Simulation summary

crystal, symmetry, case, experimental value, functional, remark, result
Li2Sr2PSb, P-6m2, -, -, DD-r²SCANH, -, calculated minimum direct band gap 2.047 eV
Cu3Sn4, C2/m, shear strain of +3.38% between the [100] and [010] directions, -, DFT-PBEsol, without LO-TO splitting, top zone-centre optical mode 189 cm⁻¹
Y6C2NO3, C2/m, -, -, BLYP, -, atomic volume 15.6 Å³/atom
CoGe2, I4/mcm, -, -, SG4, -, atomic volume 13.5 Å³/atom
beta-TiBr3, -, under 2 GPa pressure, -, r²SCAN+rVV10, "doubtful: the k-mesh, or the interpolation on it, may be too coarse", net magnetization 0.04 μB/atom
CuNb2Sb3, P-4m2, -0.75% uniaxial strain along [001], -, PET-MAD-S 1.6 (machine-learned potential), without LO-TO splitting, top zone-centre optical mode 216 cm⁻¹
HfAg2Au, I4/mmm, -, -, MACE-MPA-0 (machine-learned potential), -, elastic stiffness c44 45.92 GPa; ν (Hill average) 0.379; longitudinal wave speed cL in a polycrystal 3.523 km s⁻¹; S-wave velocity of the polycrystalline material 1.558 km s⁻¹; elastic-constant Debye temperature TD 199.1 K
MoTiAl2, P4/mmm, -, -, MS2, -, E_form -0.32 eV/atom
Ti2PtPdGa2, P-6m2, -, -, hybrid DFT (HSE06), -, average DOS within approximately ±0.2 eV of the Fermi level 0.409 states/eV per atom
rock-salt InAs, -, -, "InAs (zincblende, F-43m): highest zone-centre phonon = 217.4 cm⁻¹ (300 K, polarized micro-Raman)", PET-OMat-S (machine-learned potential), without LO-TO splitting, top zone-centre optical mode 94 cm⁻¹
Bi2Sc2STe5, R3m, -, -, HISS, -, calculated minimum direct band gap 1.261 eV
TaHfS3Se, P3m1, -, -, DFT (LDA), doubtful: it includes the strain energy of another functional's geometry, E_form -1.38 eV/atom